Relaxed structures from a DFT study of Ni on As's site in As2Te3 (C2/m)

They can include metastable forms and reference structures, such as a clean host or a free molecule. Learned potentials proposed many of the starting structures, and made any amorphous part.

A periodic cell (19 As, 1 Ni and 30 Te atoms, charge -3, net moment 2 μB), relaxed in DD-RSH-CAM with forces of up to 0.11 eV/Å left:
50
Lattice="-0.8559 0 9.9521 7.3066 -10.0542 0.0239 7.3066 10.0542 0.0239" pbc="T T T"
Te 5.423 -1.978 0.284
Te 5.413 1.954 0.276
Te 5.339 -6.08 0.413
Te 5.337 6.058 0.415
Te 12.61 -0.012 0.547
As 10.107 -4.052 1.419
As 2.94 -1.99 1.372
As 10.05 -0.01 1.437
As 2.929 1.966 1.36
As 10.103 4.021 1.413
Te 7.24 -0.019 2.566
Te 7.331 4.147 2.645
Te 7.339 -4.183 2.66
Te 7.514 -8.066 2.797
Te 7.512 8.036 2.783
Te 3.645 -4.13 3.349
Te 3.656 4.099 3.341
Te 10.687 -1.996 3.441
Te 3.705 -0.014 3.381
Te 10.678 1.972 3.44
As 8.168 -2.055 4.056
As 8.16 2.037 4.056
As 8.5 -6.065 4.247
As 1.234 -0.017 4.216
As 8.484 6.034 4.23
As 5.32 -2.159 5.692
As 5.312 2.119 5.708
As 5.501 -6.149 5.922
As 5.492 6.118 5.907
As 12.855 -0.015 5.983
Te 10.282 -3.953 6.601
Te 2.849 -2.056 6.592
Te 10.334 -0.01 6.564
Te 2.838 2.028 6.586
Te 10.297 3.932 6.601
Te 6.178 -0.006 7.037
Te 6.371 -4.005 7.284
Te 6.37 3.993 7.265
Te 6.437 -8.069 7.476
Te 6.434 8.037 7.471
Ni 3.675 -0.005 8.424
As 3.641 -4.071 8.572
As 10.881 1.965 8.641
As 3.645 4.055 8.562
As 10.882 -1.982 8.65
Te 8.337 -2.008 9.546
Te 8.331 1.98 9.541
Te 8.396 -6.049 9.595
Te 1.169 -0.018 9.645
Te 8.402 6.023 9.596

A periodic cell (19 As, 1 Ni and 30 Te atoms, charge -1), relaxed in DD-RSH-CAM:
50
Lattice="-0.8559 0 9.9521 7.3066 -10.0542 0.0239 7.3066 10.0542 0.0239" pbc="T T T"
Te 5.353 1.941 0.164
Te 5.501 -2.011 0.331
Te 5.435 -6.076 0.419
Te 5.326 6.05 0.357
Te 12.672 -0.004 0.482
As 10.039 -3.929 1.445
As 2.991 -2.056 1.385
As 10.145 0.049 1.442
As 2.912 1.919 1.386
As 10.2 4.008 1.409
Te 7.342 0.008 2.558
Te 7.416 4.092 2.595
Te 7.472 -4.083 2.785
Te 7.577 8.037 2.795
Te 7.622 -8.072 2.978
Te 3.704 -4.093 3.395
Te 10.806 -1.945 3.416
Te 3.814 -0.047 3.385
Te 3.823 4.076 3.443
Te 10.765 2.015 3.467
As 8.236 2.027 4.084
As 8.298 -1.992 4.153
As 8.53 6.026 4.24
As 1.352 -0.059 4.321
As 8.743 -6.179 4.517
As 4.98 2.112 5.45
As 5.181 -2.048 5.681
As 5.136 6.045 5.692
As 5.498 -6.051 5.876
As 12.751 -0.004 5.891
Te 2.568 2.032 6.483
Te 10 -3.919 6.636
Te 10.262 0.04 6.613
Te 10.313 3.991 6.62
Te 2.761 -2.03 6.698
Te 6.128 3.995 7.049
Te 5.867 0.058 7.148
Te 6.356 -3.945 7.279
Te 6.256 7.97 7.319
Te 6.415 -8.075 7.43
Ni 3.597 -0.075 8.483
As 3.719 -4.053 8.617
As 10.885 -1.955 8.608
As 10.948 2.011 8.604
As 3.551 4.108 8.625
Te 8.421 2.051 9.549
Te 8.346 -1.956 9.623
Te 1.224 -0.033 9.646
Te 8.474 6.036 9.607
Te 8.346 -6.045 9.719

A periodic cell (19 As, 1 Ni and 30 Te atoms, charge -1, net moment 2 μB), relaxed in DD-RSH-CAM:
50
Lattice="-0.8559 0 9.9521 7.3066 -10.0542 0.0239 7.3066 10.0542 0.0239" pbc="T T T"
Te 5.374 1.981 0.215
Te 5.44 -1.995 0.292
Te 5.421 -6.069 0.406
Te 5.349 6.069 0.363
Te 12.676 0.001 0.495
As 10.067 -3.907 1.434
As 2.945 -2.059 1.397
As 10.145 0.054 1.438
As 2.91 1.945 1.39
As 10.184 4.003 1.411
Te 7.339 0.011 2.551
Te 7.417 4.102 2.631
Te 7.482 -4.095 2.775
Te 7.576 8.031 2.842
Te 7.631 -8.06 2.974
Te 3.708 -4.113 3.383
Te 10.806 -1.943 3.423
Te 3.819 -0.049 3.381
Te 10.777 2.001 3.457
Te 3.823 4.085 3.458
As 8.294 -1.981 4.138
As 8.248 2.024 4.087
As 1.37 -0.047 4.336
As 8.552 6.023 4.283
As 8.724 -6.144 4.489
As 4.987 2.104 5.458
As 5.162 -2.049 5.634
As 5.148 6.041 5.713
As 5.483 -6.063 5.873
As 12.775 0 5.905
Te 2.591 2.013 6.531
Te 2.73 -2.057 6.625
Te 10.275 0.031 6.593
Te 10.291 3.961 6.606
Te 10.018 -3.924 6.657
Te 5.921 0.037 7.086
Te 6.148 3.983 7.058
Te 6.336 -3.948 7.255
Te 6.288 7.971 7.328
Te 6.42 -8.066 7.442
Ni 3.582 -0.06 8.478
As 3.691 -4.07 8.588
As 10.903 -1.957 8.602
As 10.943 2 8.604
As 3.581 4.112 8.635
Te 8.405 2.026 9.541
Te 8.354 -1.966 9.615
Te 8.446 6.026 9.605
Te 8.359 -6.037 9.712
Te 1.142 -0.014 9.704

A periodic cell (20 As and 30 Te atoms), relaxed in DD-RSH-CAM:
50
Lattice="-0.8559 0 9.9521 7.3066 -10.0542 0.0239 7.3066 10.0542 0.0239" pbc="T T T"
Te 5.402 -2.013 0.296
Te 5.403 2.023 0.309
Te 5.4 -6.048 0.353
Te 12.698 -0.009 0.423
Te 5.379 6.035 0.371
As 10.165 -3.992 1.432
As 2.89 -2.014 1.385
As 10.171 -0.01 1.432
As 2.904 2.043 1.413
As 10.195 3.976 1.435
Te 7.455 0.008 2.684
Te 7.494 -4.057 2.754
Te 7.532 4.05 2.774
Te 7.585 -8.058 2.86
Te 7.599 8.042 2.87
Te 3.772 -4.065 3.419
Te 10.898 -2.001 3.43
Te 3.796 0.008 3.406
Te 10.934 1.974 3.424
Te 3.731 4.057 3.395
As 8.411 -2.001 4.199
As 8.45 1.996 4.213
As 8.579 -6.032 4.285
As 1.347 -0.002 4.314
As 8.616 6.026 4.301
As 5.049 -2.02 5.636
As 5.148 -6.025 5.699
As 5.064 2.013 5.657
As 12.598 -0.011 5.821
As 5.224 6.038 5.76
Te 2.635 -2.029 6.632
Te 10.122 -0.009 6.643
Te 2.639 2.029 6.628
Te 10.071 -3.992 6.651
Te 10.022 3.977 6.669
Te 6.161 -4.008 7.126
Te 6.12 -0.002 7.086
Te 6.234 -8.018 7.243
Te 6.18 3.99 7.177
Te 6.255 8.023 7.294
As 3.58 -4.056 8.571
As 10.906 -1.995 8.615
As 3.586 0.006 8.566
As 10.906 1.994 8.592
As 3.571 4.062 8.565
Te 8.373 -2.008 9.636
Te 8.38 2.007 9.649
Te 8.363 -6.034 9.685
Te 1.077 -0.003 9.705
Te 8.377 6.02 9.698

A periodic cell (19 As, 1 Ni and 30 Te atoms, charge -1, atomic moments summing to 1.6 μB), relaxed in r2SCAN+rVV10 with forces of up to 0.12 eV/Å left:
50
Lattice="-0.8559 0 9.9521 7.3066 -10.0542 0.0239 7.3066 10.0542 0.0239" pbc="T T T"
Te 5.383 -1.899 0.229
Te 5.374 1.908 0.225
Te 5.408 -6.05 0.379
Te 5.387 6.043 0.376
Te 12.677 -0.005 0.474
As 10.165 -4.006 1.433
As 2.914 -1.991 1.385
As 10.151 0.002 1.435
As 2.907 1.978 1.384
As 10.188 4.008 1.426
Te 7.365 0.013 2.641
Te 7.437 -4.089 2.727
Te 7.45 4.087 2.729
Te 7.536 8.034 2.846
Te 7.53 -8.045 2.85
Te 3.755 -4.068 3.406
Te 10.852 -1.985 3.43
Te 3.739 -0.002 3.384
Te 10.863 1.986 3.428
Te 3.741 4.069 3.401
As 8.342 -2.013 4.156
As 8.357 2.019 4.166
As 8.597 -6.087 4.339
As 1.269 -0.006 4.272
As 8.606 6.076 4.335
As 5.165 -2.066 5.609
As 5.145 2.072 5.596
As 5.313 -6.054 5.785
As 5.285 6.055 5.775
As 12.674 -0.006 5.859
Te 10.124 -3.972 6.642
Te 10.193 0 6.639
Te 10.151 3.975 6.642
Te 2.757 -1.946 6.675
Te 2.739 1.945 6.665
Te 6.288 -3.987 7.191
Te 5.92 0.01 7.184
Te 6.26 3.991 7.179
Te 6.318 -8.042 7.344
Te 6.312 8.028 7.34
Ni 3.616 0.001 8.447
As 3.633 -4.028 8.583
As 10.891 -1.999 8.618
As 10.899 1.993 8.612
As 3.605 4.03 8.583
Te 8.383 -6.048 9.635
Te 8.365 -2.007 9.599
Te 1.255 -0.01 9.614
Te 8.372 2.014 9.596
Te 8.405 6.045 9.626

A periodic cell (19 As, 1 Ni and 30 Te atoms, charge +1), relaxed in DD-RSH-CAM:
50
Lattice="-0.8559 0 9.9521 7.3066 -10.0542 0.0239 7.3066 10.0542 0.0239" pbc="T T T"
Te 5.418 -1.874 0.219
Te 5.409 2.007 0.291
Te 5.407 6.035 0.341
Te 5.439 -6.049 0.354
Te 12.749 -0.025 0.425
As 10.161 -3.966 1.385
As 2.919 -2.009 1.389
As 10.228 -0.015 1.394
As 2.909 2.036 1.417
As 10.221 3.96 1.434
Te 7.476 -4.039 2.739
Te 7.446 0.01 2.673
Te 7.515 4.021 2.738
Te 7.599 -8.043 2.9
Te 7.63 8.021 2.864
Te 3.806 -0.004 3.4
Te 3.769 4.035 3.372
Te 3.805 -4.083 3.45
Te 10.892 -2.024 3.477
Te 10.944 1.968 3.456
As 8.374 -2.004 4.192
As 8.439 1.991 4.2
As 1.351 -0.004 4.33
As 8.65 6.05 4.345
As 8.637 -6.069 4.36
As 4.977 -2.068 5.554
As 4.992 2.021 5.552
As 5.157 -6.011 5.676
As 5.266 6.036 5.749
As 12.671 0 5.792
Te 10.108 -3.967 6.644
Te 10.213 -0.014 6.621
Te 2.582 2.011 6.629
Te 2.579 -2.015 6.666
Te 10.056 3.985 6.728
Te 6.179 -3.978 7.082
Te 6.166 3.947 7.143
Te 6.269 -7.983 7.214
Te 5.753 0 7.186
Te 6.3 8.021 7.29
Ni 3.491 0.015 8.456
As 3.659 -4.06 8.599
As 10.967 -1.986 8.584
As 10.973 1.997 8.576
As 3.624 4.078 8.579
Te 8.409 -1.997 9.604
Te 8.442 1.994 9.643
Te 8.39 -6.055 9.682
Te 1.17 -0.04 9.702
Te 8.432 6.005 9.7

A periodic cell (19 As, 1 Ni and 30 Te atoms, charge +1), relaxed in DD-RSH-CAM:
50
Lattice="-0.8559 0 9.9521 7.3066 -10.0542 0.0239 7.3066 10.0542 0.0239" pbc="T T T"
Te 5.436 -6.061 0.344
Te 5.417 -1.975 0.276
Te 5.413 1.997 0.285
Te 5.411 6.045 0.344
Te 12.75 -0.024 0.435
As 10.162 -3.975 1.392
As 2.913 -2.018 1.403
As 10.223 -0.009 1.4
As 2.923 2.046 1.426
As 10.201 3.955 1.413
Te 7.447 0.007 2.639
Te 7.479 -4.054 2.718
Te 7.517 4.041 2.732
Te 7.593 -8.034 2.888
Te 7.611 8.018 2.892
Te 3.783 -4.086 3.446
Te 10.877 -2.003 3.449
Te 3.799 0.001 3.389
Te 10.918 1.977 3.449
Te 3.748 4.076 3.401
As 8.361 -2.008 4.177
As 8.404 1.996 4.187
As 1.348 0.001 4.328
As 8.604 -6.052 4.359
As 8.627 6.04 4.367
As 4.998 -2.06 5.544
As 5.009 2.042 5.548
As 5.193 -6.018 5.695
As 5.279 6.04 5.746
As 12.69 -0.002 5.788
Te 2.599 -2.038 6.633
Te 10.223 -0.014 6.624
Te 2.596 2.043 6.603
Te 10.124 -3.963 6.657
Te 10.079 3.952 6.701
Te 6.178 -3.977 7.106
Te 5.82 0.004 7.132
Te 6.187 3.954 7.141
Te 6.281 -8.01 7.241
Te 6.299 8.024 7.292
Ni 3.496 0.01 8.476
As 3.659 -4.059 8.611
As 10.958 -1.993 8.589
As 10.969 1.987 8.58
As 3.643 4.068 8.593
Te 8.414 -1.99 9.611
Te 8.424 1.997 9.627
Te 8.401 -6.043 9.667
Te 8.418 6.018 9.692
Te 1.111 -0.014 9.762

A periodic cell (19 As, 1 Ni and 30 Te atoms, net moment 1 μB), relaxed in DD-RSH-CAM:
50
Lattice="-0.8559 0 9.9521 7.3066 -10.0542 0.0239 7.3066 10.0542 0.0239" pbc="T T T"
Te 5.423 -1.993 0.303
Te 5.395 2.003 0.256
Te 5.363 6.066 0.331
Te 5.417 -6.07 0.393
Te 12.687 -0.003 0.475
As 10.103 -3.935 1.396
As 2.901 -2.038 1.384
As 10.151 0.04 1.413
As 2.909 1.962 1.415
As 10.185 3.991 1.414
Te 7.35 -0.009 2.583
Te 7.436 4.066 2.676
Te 7.488 -4.085 2.765
Te 7.611 -8.052 2.947
Te 7.584 8.015 2.867
Te 3.722 -4.106 3.364
Te 10.836 -1.945 3.427
Te 3.797 -0.057 3.385
Te 3.801 4.061 3.448
Te 10.796 1.984 3.453
As 8.269 1.997 4.124
As 8.329 -1.986 4.157
As 1.347 -0.032 4.346
As 8.584 6.014 4.303
As 8.667 -6.075 4.413
As 4.991 2.075 5.493
As 5.147 -2.05 5.644
As 5.161 6.032 5.696
As 5.429 -6.052 5.846
As 12.757 0.011 5.868
Te 2.714 -2.057 6.638
Te 10.26 0.042 6.591
Te 2.602 2.007 6.581
Te 10.25 3.962 6.629
Te 10.038 -3.929 6.658
Te 5.934 0.023 7.116
Te 6.148 3.985 7.077
Te 6.291 -3.96 7.254
Te 6.272 7.983 7.296
Te 6.375 -8.055 7.414
Ni 3.558 -0.021 8.475
As 3.668 -4.059 8.606
As 10.927 -1.967 8.589
As 10.943 1.996 8.604
As 3.591 4.077 8.599
Te 8.37 -2 9.612
Te 8.396 2.011 9.552
Te 8.42 6.014 9.623
Te 8.378 -6.051 9.708
Te 1.105 -0.008 9.722

A periodic cell (19 As, 1 Ni and 30 Te atoms, charge -1, atomic moments summing to 1.6 μB), relaxed in r2SCAN+rVV10:
50
Lattice="-0.8559 0 9.9521 7.3066 -10.0542 0.0239 7.3066 10.0542 0.0239" pbc="T T T"
Te 5.381 -1.923 0.21
Te 5.377 1.924 0.209
Te 5.407 -6.049 0.383
Te 5.403 6.047 0.384
Te 12.704 0 0.472
As 10.164 -3.976 1.434
As 2.909 -1.994 1.382
As 10.167 0.003 1.417
As 2.907 1.989 1.382
As 10.171 3.978 1.433
Te 7.357 0.001 2.599
Te 7.451 -4.073 2.732
Te 7.448 4.073 2.728
Te 7.586 -8.052 2.928
Te 7.586 8.046 2.924
Te 3.783 -4.081 3.417
Te 10.833 -1.98 3.434
Te 3.817 -0.002 3.399
Te 10.837 1.979 3.435
Te 3.784 4.077 3.417
As 8.319 -1.996 4.149
As 8.322 1.999 4.145
As 8.645 -6.076 4.369
As 1.366 -0.004 4.359
As 8.642 6.067 4.363
As 5.066 2.048 5.546
As 5.075 -2.044 5.551
As 5.29 -6.047 5.777
As 5.276 6.045 5.77
As 12.73 -0.002 5.877
Te 10.114 -3.957 6.642
Te 10.233 0.001 6.608
Te 10.126 3.958 6.642
Te 2.689 -1.982 6.652
Te 2.679 1.977 6.65
Te 6.24 -3.966 7.138
Te 6.23 3.967 7.133
Te 5.843 0.003 7.156
Te 6.337 -8.028 7.357
Te 6.333 8.02 7.352
Ni 3.563 -0.002 8.454
As 3.634 -4.057 8.593
As 10.92 -1.992 8.595
As 10.924 1.992 8.592
As 3.626 4.059 8.595
Te 8.381 -2.005 9.582
Te 1.206 -0.003 9.632
Te 8.384 2.006 9.579
Te 8.394 -6.045 9.661
Te 8.401 6.04 9.655
